Computed values

Compound & Symmetry & System & experiment & Method & Remark & Result \\
\hline
MgCd4Se2Te3 & R3m & - & - & DFT-HSE06 & - & theoretical lowest direct band-gap energy E_dir 1.200 eV \\
TiZn5 & P2/m & - & - & HISS & - & V/N 14.8 Å^3/atom \\
MoW3Se8 & P-6m2 & - & - & r2SCAN+rVV10 & - & mass per unit volume 7.846 g cm⁻³; average nearest-neighbor distance ⟨dNN⟩ 2.528 angstrom; a-axis lattice constant 6.599 angstrom; c-axis length 7.179 angstrom; average of the 3 shortest interatomic distances from the Se site 2.529 angstrom \\
CoSi & P63/mmc & - & CoSi (B20 cubic, P213): highest zone-centre phonon = 423.4 cm⁻¹ (single crystal, 40 K, inelastic neutron scattering) & DFT-PBEsol & without LO-TO splitting & ω_max(Γ) 357 cm^-1 \\
Cs3RbAu2P2 & Pm & (001)-plane biaxial strain: +3% & - & DFT-HSE06 & - & theoretical lowest direct band-gap energy E_dir 1.463 eV \\
MoRuNi2 & I4/mmm & - & - & PET-OMat-S (machine-learned potential) & - & E_form -0.01 eV atom⁻¹ \\
β-As2Te3 & - & -1.5% uniaxial deformation along [0001] & unstrained As2Te3 (amorphous): optical gap = 0.83 eV (300 K, liquid quenched) & HSE06+D3(BJ) & - & theoretical energy band gap 0.20 eV \\
Ta4RhAu3 & I4/mmm & - & - & HSE12 & - & electronic DOS in a window of about ±0.2 eV centered on the Fermi energy 0.337 states/eV per atom \\
SeO2 & Ama2 & - & - & DFT-PBEsol & without LO-TO splitting & ω_max(Γ) 897 cm^-1 \\
W4SeTe7 & Cm & +1.6% uniaxial strain along [001] & - & rVV10 & - & lowest ω_opt(Γ) (< 0 if imaginary) 20.35 cm^-1 \\
In4PAsSb2 & R3m & under an applied pressure of 2 GPa & - & DFT-HSE06 & - & theoretical energy band gap 0.00 eV \\
ZrSeTe & F-43m & - & - & DFT-r2SCAN & - & mass per unit volume 5.506 g cm⁻³; average nearest-neighbor distance ⟨dNN⟩ 2.775 angstrom; a-axis lattice constant 11.29 angstrom; average of the 6 shortest interatomic distances from the Zr site 2.810 angstrom \\